crystal	symmetry	case	method	V/N [Å³ per atom]	experiment
monoclinic AlCuSSe	Cc, monoclinic	-	DFT-r2SCAN	19.9	-
orthorhombic GeIrNiSi	Pmc21, orthorhombic	-	DFT-HSE06	13.7	-
monoclinic AlGaO2	Cc, monoclinic	-	DFT-PBEsol	15.1	-
rhombohedral O6PbRuSc2	R3, rhombohedral	+1% biaxial strain in the (0001) plane	r2SCAN+rVV10	12.7	-
C54 TiSi2	Fddd	-	DFT (LDA)	13.6	volume 14.14 Å³/atom (diffraction)
Rb2CaCl2Br2	I4/mmm	-	SCAN+rVV10	34.4	-
cubic Cl6Fr2ScTl	Fm-3m, cubic	-	DFT-PBEsol	32.9	-
ZrTiS6	Pm	-	vdW-DF3-opt1	19.3	-